DFT results

Within HSE, CaZn2P2 (P-3m1, No. 164) is found to have a calculated least direct gap of 1.88 eV, a density of 4.01 g/cm³ and an energy above competing phases of -108 meV/atom. Within r2SCAN+rVV10, Bi2In3GaSe9 (P21/m, No. 11) (nonmagnetic calculation) is found to have a density of 6.37 g/cm³ and a cohesive energy of 3.28 eV/atom. Within r²SCAN, Nb6Ni6Zn (R-3m, No. 166) is found to have an energy of formation of -0.23 eV/atom. Within HSE, wurtz-kesterite Ag2ZnSiS4 is found to have a calculated band gap of 2.96 eV. Experiment gives it an optical gap of 3.28 eV (at an unstated temperature, by diffuse reflectance spectroscopy). Within DFT-LDA, antimony arsenide (R3m, No. 160) is found to have a net moment of 0.00 μB/atom. Within HSE, Tl3(CO3)F (P63/m) is found to have a calculated band gap of 3.48 eV. Within r²SCAN, Li2CdGeS4 (Pmn21, No. 31) is found to have a mean electron mass of 0.31 m_e. Ca3La3(BO3)5 (P63mc) was studied in HSE, where its calculated band gap equals 6.54 eV. Within r²SCAN, a neutral Al monovacancy in chalcopyrite silver aluminum telluride is found to have a change of the net moment by a vacancy of 0.96 μB. Within r²SCAN, CdZn3Te4 (I-42m) is found to have a net moment of 0.00 μB/atom. LiBaB3S6 (Cc) was studied in the study of doping limits (r2SCAN, against HSE06's band edges), where its n-type doping limit below the conduction-band bottom equals 1.16 eV, its p-type doping limit above the valence-band top equals 1.18 eV and its lower doping limit equals 1.16 eV. HoNiSb2 (P4/nmm, No. 129) was studied in GGA-PBEsol (remark: 4f moments left out), where its net moment equals 0.00 μB/atom.